Simulation summary

ZnMoO₄ in P2/c; r²SCAN; density 5.72 g/cm³; energy above the convex hull of competing phases -26 meV per atom; cohesive energy of the solid 5.06 eV per atom [expt.: ZnMoO4 (P-1): density = 4.34 g/cm³]
Sr₃ZnON₂ in P4/mmm; r²SCAN; formation energy from the elements -1.4 eV per atom
Sc3Pd2In3 in P-62m; r²SCAN; rigidity modulus 42 GPa; elastic modulus 110 GPa
Ag2ZnSiS4 in Pc, temperature: 300; Boltzmann equation in the hybrid HSE06; average lattice thermal conductivity at 300 K from the Boltzmann transport equation (HSE06) 0.82 W m⁻¹ K⁻¹; lattice contribution to the thermal conductivity at 300 K, minimized over direction (Boltzmann equation, HSE06 hybrid functional) 0.79 W m⁻¹ K⁻¹; lattice thermal conductivity anisotropy ratio κ_max/κ_min at 300 K (BTE, HSE06) 1.10; HSE06-BTE average phonon linewidth normalized by frequency at 300 K 4.17 %; proportion of lattice thermal conductivity due to interband phonon tunnelling at 300 K (Boltzmann transport, HSE06) 14.86 %
Ba₄ZnO in Cmcm; r²SCAN; net magnetic moment μ 0.0 μ_B/atom
chalcopyrite AgGaS2 in I-42d; r2SCANh; net magnetic moment μ 0.0 μ_B/atom
MoSi2-type Zr₂Pd in I4/mmm; r²SCAN; volume 20 Å³ per atom [expt.: volume = 19.87 Å³/atom (diffraction)]
ZnTe; a model fitted to full electron-phonon transport (PBEsol, on bands fitted to HSE06's, with spin-orbit coupling); optimal orientation-averaged n-type S²σ from a model fitted to full e-ph matrix elements 8.4 μW/(cm K²)
ordered Mg₀.₅Zn₀.₅Ag in Fm3̄m; r2SCAN+rVV10; volume 16 Å³ per atom [expt.: volume = 16.78 Å³/atom (diffraction)]
K5Hg2Te5 in C2/m; r2SCAN+rVV10; net magnetic moment μ 0.0 μ_B/atom
Cd₃BeTe₄ in P4̄3m; r²SCAN; formation energy from the elements -0.5 eV per atom
GdSnTe in P4/nmm; r2SCAN+rVV10 (remark: the magnetic order is undecided); maximum atomic magnetic moment μ_max 7.09 μB; saturation magnetic polarisation Js 0.00 T; magnitude of the spin polarisation of the Fermi-level density of states 0.00 %; energy change from FM to the most stable non-FM ordering -2 meV per magnetic atom
BaIn₂As₂ in P2/m; derived from AMSET without the carriers' screening of phonons (r2SCAN's bands fitted to HSE06's, with spin-orbit coupling), and from the phonons' Boltzmann equation (r2SCAN); peak n-type ZT at 600 K with the lattice thermal conductivity scaled from 300 K 0.227
CuTi₂O₂(PO₄)₂ in P2₁/c; HSE; maximum phonon frequency ω_max at Γ (HSE06, no NAC) 1180 1/cm; Raman scattering efficiency of the strongest peak above 50 cm⁻¹ (HSE06) 499.4 10⁻⁹ per cm and steradian; HSE06-calculated total Raman efficiency S_tot for shifts above 50 cm⁻¹ without LO lines 1275.1 10⁻⁹ per cm and steradian; integrated intensity of the strongest Raman mode normalized to the total spectral area, calculated with HSE06 39 %; HSE06 Raman shift of the most intense line 723 1/cm
Ag₂CuAsS₄ in Pc; r2SCAN+rVV10; bulk modulus 68 GPa
Ba₂Fe₃F₁₀ in P2₁/c; r2SCAN+U; volume 14 Å³ per atom
SbSiTe3 in R-3, gap: HSE06, wavelength: 589, thickness: 500; r2SCAN with spin-orbit coupling, by independent particles and with the shift to HSE06's gap, at long wavelengths; long-wavelength refractive index (IPA + SOC) 4.08; long-wavelength birefringence in the independent-particle approximation with spin-orbit coupling 0.536
BaNi5Ge3 in Cmcm; r²SCAN; ρ(300 K) for 8 nm × 8 nm wire (r2SCAN, SOC-corrected where applicable) 44.2 μΩ cm; Drude momentum relaxation time of electrons at 300 K in r2SCAN, with any spin-orbit coupling correction included 15.4 fs; phonon contribution to the resistivity at 77 K from Ziman's formula with the r2SCAN functional and any spin-orbit coupling (SOC) correction 6.93 μΩ cm; plasma energy ħω_p calculated with r2SCAN, including any SOC shift 2.73 eV; temperature coefficient of the phonon-limited resistivity at 300 K 0.360 % per K; resistivity along the most resistive direction divided by that along the least resistive (r²SCAN, any spin-orbit correction included) 1.65
Na2Pd6P in Fm-3m; r²SCAN; density 8.06 g/cm³; energy above the convex hull of competing phases -33 meV per atom; cohesive energy of the solid 3.75 eV per atom; D(EF) 0.25 per eV per atom
Sc₂In in P6₃/mmc; r²SCAN; absorption length at 30.4 nm (TDDFT) 8.4 nm; absorption length at 58.4 nm (TDDFT) 72.2 nm; reflectivity at 30.4 nm (TDDFT) 2.32 %; reflectivity at 58.4 nm (TDDFT) 0.30 %
TmScIn in P6₃/mmc, (213̄0) facet; r²SCAN; surface energy σ 1.2 J/m^2
Na₂S in Pnma; HSE; calculated minimum direct energy gap 3.14 eV
CaScBi in I4/mmm; r²SCAN; volume 29 Å³ per atom
Ir₂Au in P3̄m1, (0001) facet; r²SCAN; surface energy σ 1.5 J/m^2